We ran HSEsol on AlTaNi2 (space group P4/mmm) and found that its lowest optical phonon at the zone centre (negative if imaginary) is 143.5 cm⁻¹.
In the lab, LiH4PCO3 (P21/c) shows a = 9.267, b = 4.604, c = 9.384 Å (single crystal, 85 K, single-crystal X-ray diffraction, on the paper's own axes). When LiH₄PCO₃ (space group P2₁/c) (+2.4% uniaxial deformation along [010]) is calculated with r2SCAN+D3(BJ), the lattice constant a is 9.120 Å, the lattice constant b is 4.671 Å, the lattice constant c is 9.158 Å, the density is 1.748 g/cm³, the mean distance to the nearest neighbour is 1.278 Å and the shortest distance from H to its first shell of neighbours is 0.993 Å.
We ran DFT (r2SCAN) on SrTa₄O₁₁ (space group P6₃22) (-1% uniaxial deformation along [11̄00]) and found that its hole mass (harmonic mean over directions) is 1.374 m_e, its energy relative to the unstrained cell is 0.114 meV/atom and its uniaxial stress, positive in tension is -0.412 GPa.
We ran rev-vdW-DF2 on NaGaSe₂ (space group Ibam) and found that its calculated smallest direct gap is 1.586 eV.